DFT results

Within PET-OMat-S (machine-learned potential), GaAu2 (Fm-3m) is found to have a volume of 19.5 A^3/atom. Experiment gives GaAu2 (Cmc21) a volume of 16.81 Å³/atom (diffraction).